First-principles data

VWGeSi$_3$ (space group #38), substitutional iron on the tungsten site, 1 in 6 | r²SCAN | lattice constant a: 4.501 Å | lattice constant b: 4.519 Å | lattice constant c: 7.840 Å | mean distance from the doped site to its 10 nearest neighbours: 2.574 Å | change in volume per atom: -1.392 %
orthorhombic CaF$_2$, substitutional barium on the calcium site, 25% Ba | HSE06 | lattice constant a: 6.219 Å | lattice constant b: 3.760 Å | lattice constant c: 7.266 Å | mean distance from the doped site to its 7 nearest neighbours: 2.607 Å | change in volume per atom: 12.60 %
chalcopyrite MgSiP$_2$ (space group #122), substitutional titanium on the magnesium site, 1 in 8 | HSE06 | lattice constant a: 5.720 Å | lattice constant c: 10.17 Å | mean distance from the doped site to its 4 nearest neighbours: 2.526 Å | change in volume per atom: 0.035 %
KAgRuCl$_6$ (space group #149) | r²SCAN | lattice constant a: 6.673 Å | lattice constant c: 6.628 Å
Nb$_2$AuC (space group #160) | r²SCAN | lattice constant a: 3.150 Å | lattice constant c: 20.89 Å | density: 10.96 g/cm³ | mean distance to the nearest neighbour: 2.357 Å | shortest distance between two atoms: 2.172 Å
Zr3TiTe8, Bi substituting for Te (next to 1 Ti and 2 Zr) in a sheet, 1 in 24 | r²SCAN | lattice constant a: 7.930 Å | height between the outermost atoms: 3.701 Å | mean distance from the doped site to its 3 nearest neighbours: 2.964 Å | change in area per atom: -0.360 %
TiV$_5$ (space group #12), substitutional zirconium on the titanium site, 1 in 4 | r²SCAN | lattice constant a: 4.359 Å | lattice constant b: 12.80 Å | lattice constant c: 3.038 Å | mean distance from the doped site to its 14 nearest neighbours: 2.900 Å | change in volume per atom: 1.739 %
Ge2Si3C3 (space group Pm), In substituting for Ge (site 2 of 2), 1 in 8 | r²SCAN | lattice constant a: 4.827 Å | lattice constant b: 3.150 Å | lattice constant c: 6.950 Å | mean distance from the doped site to its nearest neighbour: 2.208 Å | change in volume per atom: 1.422 %
NbTe$_4$ (space group #15) | PBEsol | lattice constant a: 9.182 Å | lattice constant b: 9.202 Å | lattice constant c: 6.780 Å
MgTe (space group #166), substitutional cadmium on the magnesium site, 1 in 14 | r2SCAN+D3(BJ) | lattice constant a: 4.622 Å | lattice constant c: 21.31 Å | mean distance from the doped site to its 4 nearest neighbours: 2.857 Å | change in volume per atom: -0.065 %
BaTiH$_4$ (space group #166) | r²SCAN | lattice constant a: 3.536 Å | lattice constant c: 19.56 Å
L10 CoPt | r²SCAN | lattice constant a: 2.675 Å | lattice constant c: 3.731 Å; vs experiment: a = 2.691, c = 3.684 Å (diffraction)
NbN (space group #189), substitutional molybdenum on the niobium site (3-fold site), 1 in 18 | r²SCAN | lattice constant a: 5.222 Å | lattice constant c: 2.904 Å | mean distance from the doped site to its 3 nearest neighbours: 2.008 Å | change in volume per atom: -0.304 %
Na4AgCl5 (space group C2/m), Te substituting for Cl (site 2 of 3), 1 in 15 | HSE06 | lattice constant a: 7.049 Å | lattice constant b: 3.992 Å | lattice constant c: 16.68 Å | mean distance from the doped site to its 6 nearest neighbours: 3.084 Å | change in volume per atom: 3.838 %
MgMoN2 (space group P63/mmc), Sn substituting for Mg, 1 in 8 | r²SCAN | lattice constant a: 2.927 Å | lattice constant c: 10.74 Å | mean distance from the doped site to its 6 nearest neighbours: 2.258 Å | change in volume per atom: 3.290 %
TiSn3S4Te4 (space group C2/m) | r²SCAN | lattice constant a: 12.84 Å | lattice constant b: 8.564 Å | lattice constant c: 7.313 Å
InGeS$_3$, substitutional tellurium on the sulfur site in a sheet, 16.7% Te | HSE06 | lattice constant a: 6.425 Å | height between the outermost atoms: 3.696 Å | mean distance from the doped site to its nearest neighbour: 2.537 Å | change in area per atom: 4.363 %
TiSiC2 (space group Pmc21) | HSE06 | lattice constant a: 3.231 Å | lattice constant b: 5.876 Å | lattice constant c: 4.764 Å | density: 3.671 g/cm³ | mean distance to the nearest neighbour: 1.904 Å | shortest distance between two atoms: 1.857 Å
Si$_2$CN$_4$ (space group #7), substitutional nickel on the silicon site, 1 in 8 | r²SCAN | lattice constant a: 7.346 Å | lattice constant b: 5.510 Å | lattice constant c: 4.898 Å | mean distance from the doped site to its 4 nearest neighbours: 1.863 Å | change in volume per atom: 0.718 %
Pd$_2$Sn (space group #62), substitutional indium on the tin site, 1 in 8 | r²SCAN | lattice constant a: 5.709 Å | lattice constant b: 4.310 Å | lattice constant c: 8.179 Å | mean distance from the doped site to its 10 nearest neighbours: 2.811 Å | change in volume per atom: -0.203 %
HfSnSe$_2$Te$_2$ (space group #12) | PBEsol | lattice constant a: 14.29 Å | lattice constant b: 3.805 Å | lattice constant c: 7.114 Å | density: 7.029 g/cm³ | mean distance to the nearest neighbour: 2.774 Å | β of the conventional cell: 119.8 °
Ga$_4$P$_3$Sb (space group #1), substitutional tin on the antimony site, 1 in 4 | r²SCAN | lattice constant a: 3.910 Å | lattice constant b: 6.904 Å | lattice constant c: 6.944 Å | mean distance from the doped site to its 4 nearest neighbours: 2.567 Å | change in volume per atom: -0.166 %
TiSn$_2$O$_6$ (space group #136), substitutional nitrogen on the oxygen site (site 2 of 2), 1 in 24 | r²SCAN | lattice constant a: 4.712 Å | lattice constant c: 9.408 Å | mean distance from the doped site to its 3 nearest neighbours: 2.085 Å | change in volume per atom: 0.610 %
Heusler TiCu$_2$Al, substitutional gallium on the titanium site, 1 in 8 | r²SCAN | lattice constant a: 5.981 Å | mean distance from the doped site to its 8 nearest neighbours: 2.525 Å | change in volume per atom: 0.039 %